Simulation summary

1. Ba2Zn4Al2SiGe (Amm2), -2.25% uniaxial strain along [001]: vdW-DF3-opt2 density of states within about 0.2 eV of the Fermi level 0.387 states/eV per atom, energy relative to the unstrained cell 2.986 meV/atom, uniaxial stress, positive in tension -1.701 GPa
2. Ca3Cd2Al (P4/mmm), in the unit cell of Ca3Mg2Al: SCAN density of states within about 0.2 eV of the Fermi level 0.554 states/eV per atom
3. NbPt2S5Se (P3m1): LAK density of states within about 0.2 eV of the Fermi level 0.257 states/eV per atom
4. Mg3RhGa2 (Immm): DFT (r2SCAN) density of states within about 0.2 eV of the Fermi level 0.433 states/eV per atom
5. TiPt6Pd (P4/mmm), at a pressure of 10 GPa: rMS-RPBEl density of states within about 0.2 eV of the Fermi level 0.851 states/eV per atom
6. CeAu2Si2 (I4/mmm): DFT (r2SCAN) density of states within about 0.2 eV of the Fermi level 0.998 states/eV per atom, spin polarisation near the Fermi level 72.81 %, largest spin moment on one atom 0.959 μB; vs experiment: ordered moment = 1.29 μB (for Ce, 5 K, ordered moment of the A-type antiferromagnet)
7. HfVS2Te2 (P-6m2), in the unit cell of HfMoS2Te2: rVV10 density of states within about 0.2 eV of the Fermi level 0.497 states/eV per atom, spin polarisation near the Fermi level 13.51 %, largest spin moment on one atom 0.979 μB
8. MgNbPd6 (P4/mmm): DFT (r2SCAN) density of states within about 0.2 eV of the Fermi level 0.392 states/eV per atom
9. RhAl (P2/m): LDA (VWN) density of states within about 0.2 eV of the Fermi level 0.590 states/eV per atom
10. YAg2In4 (P4/mmm), in the unit cell of ScAg2In4: WC density of states within about 0.2 eV of the Fermi level 0.383 states/eV per atom
11. zinc blende CoN, at a pressure of 9 GPa: WC density of states within about 0.2 eV of the Fermi level 0.697 states/eV per atom, mean Fermi velocity 5.088 10⁵ m/s
12. YTiSi (P4/nmm): OFR2 density of states within about 0.2 eV of the Fermi level 0.996 states/eV per atom